Calculated properties

When tetragonal RuCoNiAl3 intermetallic (space group P4mm, no. 99) is calculated with DFT-PBEsol, the electronic DOS in a window of about ±0.2 eV centered on the Fermi energy is 0.401 states/eV per atom, the Hill shear modulus is 110.2 GPa, the VRH-averaged elastic modulus E is 277.3 GPa, the elastic constant C11 is 291.7 GPa, the elastic constant C12 is 145.9 GPa and the elastic constant C13 is 128.4 GPa.
We ran DFT-r2SCAN on rock-salt TiC (space group Fm-3m, no. 225) and found that its room-temperature resistivity is 12 μΩ·cm. When it is measured, the resistivity is 50 μΩ cm (293 K, density 4.5 g/cm3).
When W (space group Im-3m) is calculated with EAM (force field), the average volume per atom is 16 Å³ per atom. As measured, it has a volume of 15.85 Å³/atom (298 K, diffraction).
When wurtzite ZnO (-2.4% biaxial strain in the (0001) plane) is calculated with GW (G0W0@PBE), the theoretical band gap is 1.9 eV. In the lab, unstrained ZnO (P63mc) shows a band gap of 3.2 eV (300 K).
We ran DFT-PBEsol on InGaN2 (space group P-4m2) and found that its average volume per atom is 13 Å³ per atom.
We ran mBJ on cubic zirconium platinum germanide (ZrPtGe) (space group F-43m, no. 216) and found that its harmonic average of the effective mass of holes over crystal directions is 0.407 m₀.
When NbAs (space group I41md) (at 5 GPa) is calculated with DFT-PBEsol, the bulk modulus is 199 GPa. When NbAs (tetragonal, I41md) is measured, the bulk modulus is 179.6 GPa (powder, 300 K, high-pressure XRD).
We ran DFT-PBE on hcp Sc (space group P63/mmc) and found that its product of resistivity and electron mean free path in the ab plane is 13.64 10⁻¹⁶ Ω m² and its product of resistivity and electron mean free path along the c direction is 4.986 10⁻¹⁶ Ω m².
We ran PBEsol on HSE06 bands + spin-orbit coupling on CuAu-ordered GaAlN2 (space group P-4m2) (+0.5% biaxial strain in the (001) plane) and found that its μ_e,⊥(300 K) along the strain-plane normal is 901.5 cm² V⁻¹ s⁻¹, its p-type carrier mobility at 300 K (orientational average) is 54.77 cm² V⁻¹ s⁻¹, its average hole mobility in the strained plane at 300 K is 57.48 cm² V⁻¹ s⁻¹ and its hole mobility perpendicular to the strained plane at 300 K is 49.35 cm² V⁻¹ s⁻¹. Experiment gives Al0.5Ga0.5N (alloy, P63mc) an electron mobility of 33.6 cm²/(V s) (film, doped, 1.4e+18 carriers per cm³, 295 K, Hall mobility, van der Pauw Hall effect). Experiment gives Al0.5Ga0.5N (alloy, wurtzite, P63mc) a hole mobility of 2.7 cm²/(V s) (film, 2.2e+17 carriers per cm³, p-type, Mg-doped, on AlN/sapphire template).
We ran DFT (LDA) on 3C-SiC (space group F-43m) (-1% uniaxial strain along [110]) and found that its harmonic average of the effective mass of holes over crystal directions is 0.523 m₀, its E_strain is 1.557 meV per atom and its tension-positive uniaxial stress is -4.989 GPa. Experiment gives unstrained SiC (3C, F-43m) a hole mass of 0.45 m_e.
When NaIn (space group Fd-3m) (+1.2% biaxial strain in the (001) plane) is calculated with DFT-PBEsol, the mass density is 4.645 g/cm3, the ⟨d_NN⟩ is 3.175 Å, the shortest In–neighbor distance in the first coordination shell is 3.175 Å, the largest In–ligand distance in the first coordination shell is 3.175 Å and the relative change in the (001) interplanar spacing is -1.555 %. In the lab, unstrained NaIn (B32, Fd-3m) shows a density of 4.7 g/cm³.
When NbZrN2 (space group P4/nmm) is calculated with SevenNet-0 (machine-learned potential), the lowest Γ-point phonon frequency excluding acoustic modes (imaginary reported as negative) is 44.74 cm-1.